Calculated properties

TiTaWAl (P4mm) by DFT (PBEsol) → electronic density of states near the Fermi level (within about 0.2 eV) 0.573 states/eV per atom, Fermi velocity averaged over the Fermi surface 2.859 10⁵ m/s, G_Hill 80.41 GPa, E_Hill 209.4 GPa, elastic stiffness constant C11 274.4 GPa, elastic stiffness constant C12 147.6 GPa
MgVN2 (R-3m) by MACE-MPA-0 (machine-learned potential) → mean atomic volume 9.3 Å³/atom
KHBr2 (C2/c) by rMGGAC (remark: doubtful) → directionally averaged hole effective mass (harmonic mean) 1.477 m₀
CaAl2C2 (P-3m1), at 4 GPa by HSE06 hybrid DFT → computed smallest valence-to-conduction band gap at the same k-point 2.814 eV
AgInSb (Fmmm) by DFT (PBEsol) → unit-cell edge length a 5.588 Å, cell length b 9.704 Å, c-axis length 10.13 Å, theoretical density 8.332 g/cc, mean NN distance 2.935 Å
ZrNbC (P-62m), at the lattice parameters of ZrWC by r2SCAN meta-GGA → electronic density of states near the Fermi level (within about 0.2 eV) 0.755 states/eV per atom
LaSc3S4 (Pm-3m), +1.5% biaxial strain in the (001) plane by HSE06 hybrid DFT → mean atomic volume 20.4 Å³/atom
Ag3AuTe2 (R32) by HLE16 → computed energy gap 1.71 eV [lab value: Ag3AuTe2 (cubic petzite, I4132): band gap = 0.58 eV (powder, 300 K, UV-Vis-NIR diffuse reflectance)]
HgZn2SSe2 (Imm2) by PET-OMat-S+D3(BJ) (machine-learned potential) → softest optical mode frequency at q = 0 (negative if unstable) 30.57 cm-1, lattice thermal conductivity at 300 K, averaged over x, y and z 2.231 W/m·K, mean κ_lat of the monoisotopic crystal at T = 300 K 2.266 W/m·K
Cs2KMoF6 (Fm-3m) by HSE06 hybrid DFT → theoretical density 4.277 g/cc, mean NN distance 2.356 Å, unit-cell edge length a 9.282 Å, mean nearest-neighbor distance dNN(F) 2.055 Å [lab value: density = 4.32 g/cm³ (elpasolite, powder), a = 9.21 Å (powder, X-ray diffraction)]
Sr2IrPtCN (F222) by MACE-MPA-0 (machine-learned potential) → G_Hill 33.06 GPa, E_Hill 88.11 GPa, highest Γ-point phonon frequency of the simulation cell 878.2 cm-1, ν (Hill average) 0.332, longitudinal sound velocity vl (polycrystalline) 3.999 km s⁻¹, polycrystalline transverse sound velocity 2.004 km s⁻¹
BaScAgS2Se (Cmcm) by SevenNet-0 (machine-learned potential) → ΔEf -1.49 eV/atom
KAuBr2 (R-3m) by optB88-vdW → computed energy gap 2.92 eV
BaSnS2 (Pm) by r2SCAN meta-GGA → electron effective mass m* 0.35 m₀
ordered Mg0.25Zn0.75S0.5Te0.5 (C2), +1.6% uniaxial strain parallel to [100] by HSE06 hybrid DFT (remark: without LO-TO splitting) → ω_max(Γ) 343 cm-1
ordered Mg0.2Zn0.8S (I-4) by r2SCAN meta-GGA → static dielectric constant κ 8.1